{"compound": "Co2Pd6Ni", "space_group": "Fmmm", "system": "-0.75% biaxial strain in the (001) plane", "method": "PBEsol+DMFT", "largest lasting magnetic moment of any d shell in the paramagnetic regime [μ_B]": 1.895, "highest instantaneous on-site magnetic moment of the d electrons [μ_B]": 2.007}
{"compound": "Li4UO5", "space_group": "I4/m", "system": "+2.25% biaxial strain in the (001) plane", "method": "MACE-MPA-0 (machine-learned potential)", "remark": "without LO-TO splitting", "top zone-centre optical mode [cm⁻¹]": 684}
{"compound": "Mg5HgSe3Te3", "space_group": "P3m1, #156", "method": "SevenNet-l3i5 (machine-learned potential)", "bulk modulus [GPa]": 36}
{"compound": "YNi3Si2", "space_group": "P6/mmm, #191", "method": "DFT-HSE06", "V/N [Å^3/atom]": 14}
{"compound": "Ni5Ag2Sn", "space_group": "I4/mmm, #139", "method": "SevenNet-0 (machine-learned potential)", "Voigt–Reuss–Hill shear modulus [GPa]": 38.43, "modulus of elasticity (Hill average) [GPa]": 105.2, "C11 [GPa]": 176.8, "C12 [GPa]": 104.2, "C13 [GPa]": 125.2, "C33 [GPa]": 146.1}
{"compound": "Hf2S2SeTe", "space_group": "Cm, #8", "system": "Cm order with 50% unlike pairs", "method": "DFT (LDA)", "remark": "doubtful: it includes the strain energy of another functional's geometry", "configurational energy relative to the ordered Pm structure containing 60% unlike pairs [meV per atom]": -10.10}
{"compound": "thortveitite-type In2Si2O7", "method": "SevenNet-l3i5 (machine-learned potential)", "V/N [Å^3/atom]": 12, "lab value": "volume 11.89 Å³/atom (300 K, diffraction)"}
{"compound": "Rb2I3BrF2", "space_group": "Amm2, #38", "system": "Amm2 order with 0% unlike pairs", "method": "DFT (LDA)", "remark": "doubtful: it includes the strain energy of another functional's geometry", "energy difference ΔE with respect to the I4mm ordered configuration [meV per atom]": 16.76}